[DFT-PBEsol] CoPdSn₂ (101̄0) in P3̄m1, trigonal, 10.2 Å film: WF = 4.26 eV
[SevenNet-0 (machine-learned potential)] HfGeO₄ in P4/nbm, tetragonal (remark: without LO-TO splitting): ω_max(Γ) = 768 cm⁻¹
[SevenNet-l3i5 (machine-learned potential)] rock salt USb, neutral vacant U site, 32-atom cell, Sb-rich: formation enthalpy = 0.62 eV
[HSEsol] RhNi (100) in I4₁/amd, tetragonal, 7.2 Å film: calculated energy gap = 0.00 eV
[DFT (LDA)] SrCaAg₂ (110) in P4/mmm, tetragonal, 5.3 Å film: WF = 1.76 eV
[DFT-HSE06] Rb₂TeAt₆ (101) in I4/m, tetragonal, 20.2 Å film: calculated energy gap = 1.73 eV
[DFT-PBEsol] Cu₃AsS₄ in P4̄3m, cubic, Cl on the S site, 1 in 16: D(E) averaged from about 0.4 eV below to about 0.4 eV above E_F = 0.380 states/eV per atom
[HISS] Cu₂GeTe₃ in Cc, monoclinic, neutral vacant Te site (site 3 of 3), 36-atom cell: D(E) averaged from about 0.4 eV below to about 0.4 eV above E_F = 0.030 states/eV per atom
[DFT-HSE06] stannite Cu₂ZnGeSe₄, Fe on the Cu site, 1 in 8 (remark: doubtful: the moment doesn't fit the electron count, so bands are partly filled on this k-mesh): calculated maximum gap around the Fermi energy = 0.614 eV, calculated occupied-unoccupied gap = 0.000 eV, net spin magnetisation per cell = 3.75 μB, maximum local spin moment = 3.508 μB [measured: undoped Cu2ZnGeSe4 (phase not stated): band gap 1.63 eV (direct)]
[r2SCAN+rVV10] LiMn3S4F2 in P-3m1, P substituting for S (3-fold site), 1 in 12: D(E) averaged from about 0.4 eV below to about 0.4 eV above E_F = 0.319 states/eV per atom, spin polarization ratio near the Fermi energy = 84.40 %, net spin magnetisation per cell = 35.11 μB, maximum local spin moment = 4.305 μB
[DFT-r2SCAN] Sn in Cmcm: Debye temperature (elastic) = 194.9 K [measured: Sn (metallic, I41/amd): Debye temperature 200 K]
[MACE-MPA-0 (machine-learned potential)] Sr₂Ni₄GeSi in P3̄m1, trigonal, neutral vacant Ni site (next to 3 Ni and 3 Si), 32-atom cell, from the pure elements: formation enthalpy = 0.94 eV
[TPSS] KB₃S₅ in P1, triclinic, Al on the B site (site 2 of 3), 1 in 12: calculated maximum gap around the Fermi energy = 2.569 eV, calculated occupied-unoccupied gap = 2.569 eV
[DFT-HSE06] delafossite CuGaO₂: calculated maximum gap around the Fermi energy = 2.414 eV, calculated occupied-unoccupied gap = 2.414 eV [measured: band gap 2.55 eV (powder, optical absorption)]
[DSH] thortveitite-type In₂Si₂O₇, Co on the Si site, 1 in 8: calculated maximum gap around the Fermi energy = 5.345 eV, calculated occupied-unoccupied gap = 5.345 eV, net spin magnetisation per cell = 5 μB, maximum local spin moment = 3.512 μB
[r2SCAN+SOC] Cs₂KIrF₆ in Fm3̄m, cubic: electron effective mass = 1.89 m_0
[DFT (LDA)] InGaAsSb (010) in Cm, monoclinic, 10.8 Å film: calculated energy gap = 0.61 eV
[PET-OMAD-S (machine-learned potential)] Ca2Ag3In2 in C2/m, (100) surface, 10.2 Å film: specific surface energy = 0.64 J m-2
[DFT-PBEsol] Y₂SnC in R3̄m, rhombohedral: formation energy per atom = -0.61 eV/atom
[SevenNet-l3i5 (machine-learned potential)] La₃CrAl₃Ge₂ in P6̄2m, hexagonal: shear modulus (VRH average) = 30.63 GPa, E_VRH = 80.28 GPa, C11 = 91.30 GPa, C12 = 52.17 GPa, C13 = 55.48 GPa, C33 = 141.0 GPa
[DFT (LDA)] Ga₄NP₂As (112̄0) in P3m1, trigonal, 5.6 Å film: electron affinity = 4.60 eV
[PET-OMAD-S (machine-learned potential)] GaAl₃N₂P₂ in Cm, monoclinic: bulk elastic modulus = 114 GPa
[DFT-PBEsol] D022 Pd₃In, Ge on the In site, 1 in 8: substitution energy = 0.30 eV
[vdW-DF-cx] ZnV₂O₆ (110) in Amm2, orthorhombic, 5.6 Å film: ionization potential = 7.65 eV